Computed values

Crystal & Space group & Functional & Result & lab value \\
\hline
alpha-BiB$_{3}$O$_{6}$ & C2, monoclinic & HSE06 with spin-orbit coupling & uniaxial spin fraction at the CB edge (HSE06) 58 %; HSE06 spin splitting at the conduction band minimum 191 meV; HSE06 band-gap energy (SOC included) 4.85 eV; proportion of spin along one axis at the top of the valence band (HSE06 functional) 99 %; HSE06 spin splitting at the valence band maximum 61 meV; linear spin-splitting coefficient at the valence band maximum (HSE06) 0.45 eV Å & band gap = 4.55 eV (single crystal) \\
BiScO$_{3}$ & R3c, rhombohedral & HSE06 with spin-orbit coupling & uniaxial spin fraction at the CB edge (HSE06) 93 %; HSE06 spin splitting at the conduction band minimum 243 meV; HSE06 band-gap energy (SOC included) 3.82 eV; HSE06 spin splitting at the valence band maximum 11 meV; linear-in-k spin-splitting parameter of the conduction band edge from HSE06 1.03 eV Å; overall proportion of CBM spin polarization along one axis from HSE06 91 % & - \\
Bi(OH)Te·2H2O & Cm & HSE06 with spin-orbit coupling & uniaxial spin fraction at the CB edge (HSE06) 53 %; HSE06 spin splitting at the conduction band minimum 0.000 meV; HSE06 band-gap energy (SOC included) 1.15 eV; proportion of spin along one axis at the top of the valence band (HSE06 functional) 96 %; HSE06 spin splitting at the valence band maximum 0.000 meV; linear spin-splitting coefficient at the valence band maximum (HSE06) 0.05 eV Å & - \\
BiZn(OH)Te$_{2}$·5H$_{2}$O & Cm, monoclinic & HSE06 with spin-orbit coupling & uniaxial spin fraction at the CB edge (HSE06) 79 %; HSE06 spin splitting at the conduction band minimum 193 meV; HSE06 band-gap energy (SOC included) 0.87 eV; HSE06 spin splitting at the valence band maximum 129 meV; linear-in-k spin-splitting parameter of the conduction band edge from HSE06 2.12 eV Å; overall proportion of CBM spin polarization along one axis from HSE06 79 % & - \\
BiSbAsTe$_{3}$SI & Pm, monoclinic & HSE06 with spin-orbit coupling & uniaxial spin fraction at the CB edge (HSE06) 52 %; HSE06 spin splitting at the conduction band minimum 27 meV; HSE06 band-gap energy (SOC included) 0.44 eV; proportion of spin along one axis at the top of the valence band (HSE06 functional) 59 %; HSE06 spin splitting at the valence band maximum 35 meV; linear spin-splitting coefficient at the valence band maximum (HSE06) 1.00 eV Å & - \\
BiSbB$_{3}$N$_{3}$ & P3, trigonal & HSE06 with spin-orbit coupling & uniaxial spin fraction at the CB edge (HSE06) 50 %; HSE06 spin splitting at the conduction band minimum 124 meV; HSE06 band-gap energy (SOC included) 0.62 eV; HSE06 spin splitting at the valence band maximum 20 meV; linear-in-k spin-splitting parameter of the conduction band edge from HSE06 3.01 eV Å; overall proportion of CBM spin polarization along one axis from HSE06 50 % & - \\
Hg3O(NO3)N & P3m1 & HSE06 with spin-orbit coupling & uniaxial spin fraction at the CB edge (HSE06) 50 %; HSE06 spin splitting at the conduction band minimum 0.000 meV; HSE06 band-gap energy (SOC included) 2.53 eV; HSE06 spin splitting at the valence band maximum 7 meV; linear-in-k spin-splitting parameter of the conduction band edge from HSE06 0.14 eV Å; overall proportion of CBM spin polarization along one axis from HSE06 50 % & - \\
Hg$_{3}$O$_{2}$ & R32, rhombohedral & HSE06 with spin-orbit coupling & uniaxial spin fraction at the CB edge (HSE06) 57 %; HSE06 spin splitting at the conduction band minimum 8 meV; HSE06 band-gap energy (SOC included) 2.13 eV; proportion of spin along one axis at the top of the valence band (HSE06 functional) 92 %; HSE06 spin splitting at the valence band maximum 7 meV; linear spin-splitting coefficient at the valence band maximum (HSE06) 0.11 eV Å & - \\
ScInSb$_{2}$B$_{3}$N$_{3}$Te$_{6}$ & P3, trigonal & HSE06 with spin-orbit coupling & uniaxial spin fraction at the CB edge (HSE06) 50 %; HSE06 spin splitting at the conduction band minimum 0.000 meV; HSE06 band-gap energy (SOC included) 0.11 eV; HSE06 spin splitting at the valence band maximum 0.000 meV; linear spin-splitting coefficient at the valence band maximum (HSE06) 0.01 eV Å; linear-in-k spin-splitting parameter of the conduction band edge from HSE06 0.23 eV Å & - \\
PbGeTe$_{2}$ & R3m, rhombohedral & HSE06 with spin-orbit coupling & uniaxial spin fraction at the CB edge (HSE06) 62 %; HSE06 spin splitting at the conduction band minimum 102 meV; HSE06 band-gap energy (SOC included) 0.51 eV; HSE06 spin splitting at the valence band maximum 137 meV; linear-in-k spin-splitting parameter of the conduction band edge from HSE06 2.46 eV Å; overall proportion of CBM spin polarization along one axis from HSE06 61 % & - \\
Bi$_{3}$PTe$_{2}$Br$_{2}$ & R3m, rhombohedral & HSE06 with spin-orbit coupling & uniaxial spin fraction at the CB edge (HSE06) 50 %; HSE06 spin splitting at the conduction band minimum 245 meV; HSE06 band-gap energy (SOC included) 0.07 eV; HSE06 spin splitting at the valence band maximum 209 meV; linear-in-k spin-splitting parameter of the conduction band edge from HSE06 3.30 eV Å; overall proportion of CBM spin polarization along one axis from HSE06 50 % & - \\
Cs$_{4}$Ba$_{3}$Bi(CO$_{3}$)$_{4}$SeF$_{3}$ & Pmm2, orthorhombic & HSE06 with spin-orbit coupling & uniaxial spin fraction at the CB edge (HSE06) 100 %; HSE06 spin splitting at the conduction band minimum 2 meV; HSE06 band-gap energy (SOC included) 0.29 eV; HSE06 spin splitting at the valence band maximum 0.000 meV; linear spin-splitting coefficient at the valence band maximum (HSE06) 0.75 eV Å; linear-in-k spin-splitting parameter of the conduction band edge from HSE06 1.40 eV Å & - \\